Simulation summary

We ran DFT-LDA on zinc oxide and found that its B0 is 163 GPa. Experimentally, it has a bulk modulus of 142.6 GPa (wurtzite).
We ran GGA-PBE on InGa2AlP4 (space group No. 6) (uniaxial strain ∥ [001]: -2%) and found that its calculated min. direct gap is 1.226 eV.
We ran GGA-PBEsol on calcium fluoride (space group No. 225) (+1% isotropic strain within the (001) plane) and found that its volume per atom is 13.5 Å^3/atom. Experimentally, unstrained CaF2 (Fm-3m) has a volume of 13.59 Å³/atom (298 K, diffraction).
We ran rev-vdW-DF2 on Pb8S3Se5 (space group Pm) (-0.8% biaxial strain in the (001) plane) and found that its volume per atom is 27.9 Å^3/atom.